Crystal  Space group  System  Method  Remark  Result  expt.
Pb2RuBiO6  -  (001)-oriented film, approximately 8 Å thick, indexed in the ordered unit cell, with Sn on the outermost Pb sites  DFT (PBEsol)  -  mean distance to the nearest neighbour 2.028 Å; height between the outermost atoms 7.391 Å; distance from a replaced site to the nearest atom of the rest of the film 2.134 Å  -
MgIrZn2  I4/mmm, tetragonal  -  hybrid DFT (HSE06)  -  theoretical band gap 0.00 eV  -
Ta4Co5  -  (100) film, about 12 Å thick ({110} on the underlying cubic axes), with Ni for the outermost Co  rev-vdW-DF2  -  work function 4.46 eV  -
CuIn4MnSe8  R3m, rhombohedral  neutral vacancy on the indium sublattice (6-fold site), supercell size: 28 atoms, reference: pure elements  DFT (PBEsol)  -  defect formation energy 2.70 eV  -
Ti3Pt  Pm-3n  Mo substituting for Pt, 1 in 8  DFT (PBEsol)  -  density of states within about 0.4 eV of the Fermi level 1.254 states/eV per atom  -
Hg7Se3Te4  Cm, monoclinic  neutral vacancy on the selenium sublattice (site 1 of 3), supercell size: 42 atoms, reference: pure elements  WC  doubtful: it includes the strain energy of another functional's geometry  defect formation energy 2.41 eV  -
Ti4Co4Cu4Ga2AlIn  I-42m  -  PET-OMat-S (machine-learned potential)  -  bulk modulus 148 GPa  -
HfNb3C2N2  Cm, monoclinic  (010) facet, slab thickness = 7.7 Å  hybrid DFT (HSE06)  -  density of states within about 0.2 eV of the Fermi level 0.308 states/eV per atom  -
WMo8  I4/mmm  -  PET-OMat-S (machine-learned potential)  -  elastic constant C44 98.84 GPa; Poisson's ratio (Hill average) 0.302; longitudinal speed of sound in a polycrystal 6.045 km/s; transverse speed of sound in a polycrystal 3.217 km/s; elastic Debye temperature 426.2 K  -
NiAs-type titanium monosulphide  -  chromium-for-titanium substitution, 1 out of 18  DFT (r2SCAN)  doubtful: the cells may be in different spin or electronic states, so their differences needn't come from the stated change  density of states within about 0.4 eV of the Fermi level 0.594 states/eV per atom  -
LaYAsSb  R3m, rhombohedral  neutral yttrium on the lanthanum site, supercell size: 28 atoms, reference: pure elements  DFT (r2SCAN)  -  defect formation energy 0.23 eV  -
Pb2CdSeTe2  Imm2  -  HISS+SOC  doubtful: the gap is so narrow that the bands may be crossed or inverted  theoretical band gap 0.10 eV  -
Ta3C2N  Ama2, orthorhombic  -  PET-MAD-S 1.6 (machine-learned potential)  -  transverse speed of sound in a polycrystal 3.312 km/s; elastic Debye temperature 480.6 K  -
YWN3  Ama2, orthorhombic  -  optPBE-vdW  doubtful: it includes the strain energy of another functional's geometry  energy of formation -1.14 eV per atom  -
orthorhombic BaSi2  Pnma  -  hybrid DFT (HSE06)  -  lattice constant a 8.989 Å; lattice constant b 6.736 Å; lattice constant c 11.55 Å  a = 8.92, b = 6.75, c = 11.57 Å (diffraction, on the paper's own axes)
SrIrCoO6  P312  (11-20) surface, 5.1 Å film  hybrid DFT (HSE06)  -  theoretical smallest direct gap 1.888 eV  -
V3Ga2N  P4_132, cubic  carbon-for-nitrogen substitution, 1 out of 4  PET-MAD-S 1.6 (machine-learned potential)  -  substitution energy 1.41 eV  -
RbMgBiCl6  P312, trigonal  neutral chlorine self-interstitial, supercell of 27 atoms  HSE06+SOC  -  theoretical widest gap near the Fermi level 3.164 eV; net spin moment of the cell 0.999 μB; largest spin moment on one atom 0.476 μB; largest orbital moment on one atom, in size 0.432 μB  -
Cs2PdTe2  Immm, orthorhombic  (010) facet, slab thickness = 16.4 Å  hybrid DFT (HSE06)  -  theoretical smallest direct gap 1.501 eV  -
Sc4IrBi2  I4/mcm, tetragonal  (100) facet, slab thickness = 11.0 Å  MACE-MPA-0 (machine-learned potential)  -  surface energy 0.89 J/m²  -
Li4Ba2Cd4Si3Ge  Cm, monoclinic  -  DFT (PBEsol)  -  mean distance from Ge to its 10 nearest neighbours 3.000 Å; mean distance from Si to its 10 nearest neighbours 2.982 Å  -
Ga4AlPSb4  R3m, rhombohedral  silicon-for-gallium substitution (site 3 of 4), 1 out of 12  DFT (PBEsol)  doubtful: it relaxed to a cell whose proportions differ from the given one's by over 8%  density of states within about 0.4 eV of the Fermi level 0.185 states/eV per atom  -
WFePt2  I4/mmm, tetragonal  -  EAM (force field)  -  volume 14.5 Å³ per atom  -
La2CoSi2  C2/m, monoclinic  -  PET-OMat-S (machine-learned potential)  -  shear modulus (Hill average) 31.40 GPa; Young's modulus (Hill average) 82.86 GPa; highest zone-centre vibration of the computed cell 371.9 cm⁻¹; Poisson's ratio (Hill average) 0.319; longitudinal speed of sound in a polycrystal 4.490 km/s; transverse speed of sound in a polycrystal 2.313 km/s  -